DFT results

At the MACE-MPA-0 (machine-learned potential) level, rhombohedral Ga3Al2N2As3 (R3m, no. 160) shows an atomic volume of 18.2 Å³/atom.
At the LDA level, cubic CsBi2 (Fd-3m, no. 227) shows an atomic volume of 36.9 Å³/atom.
According to PET-OMat-S (machine-learned potential), GeSi2 (P3m1) (-3% uniaxial strain along [0001]) has an atomic volume of 21.0 Å³/atom.
According to PET-OMat-S (machine-learned potential), monoclinic Ag3Cu3Sn2 (Pm, no. 6) has an atomic volume of 17.1 Å³/atom.
In the lab, GeF2 (P212121) shows a volume of 16.73 Å³/atom (diffraction). According to rev-vdW-DF2, GeF2 (P212121) has an atomic volume of 15.7 Å³/atom.
At the SevenNet-0 (machine-learned potential) level, cubic Rb3ScI6 (Fm-3m, no. 225) shows an atomic volume of 52.2 Å³/atom.
At the PET-MAD-S 1.6 (machine-learned potential) level, orthorhombic TaNbCN (Pmm2, no. 25) shows an atomic volume of 11.2 Å³/atom.
Experiment gives TiC (Fm-3m) a volume of 10.13 Å³/atom (diffraction). According to PBE, hexagonal TiC (P63mc, no. 186) has an atomic volume of 11.2 Å³/atom.
At the MACE-MPA-0 (machine-learned potential) level, tetragonal Cu2PtNiAl4 (P4/mmm, no. 123) shows an atomic volume of 13.2 Å³/atom.
According to MACE-MPA-0 (machine-learned potential), orthorhombic Sc2PbSnO6 (Pmn21, no. 31) has an atomic volume of 13.0 Å³/atom.
According to PBE, orthorhombic PtNiSi2 (Pmc21, no. 26) (-2.4% uniaxial strain along [010]) has an atomic volume of 13.7 Å³/atom.
According to LDA, tetragonal Ag2GaVTe4 (I-4, no. 82) (+1% uniaxial strain along [001]) has an atomic volume of 28.7 Å³/atom.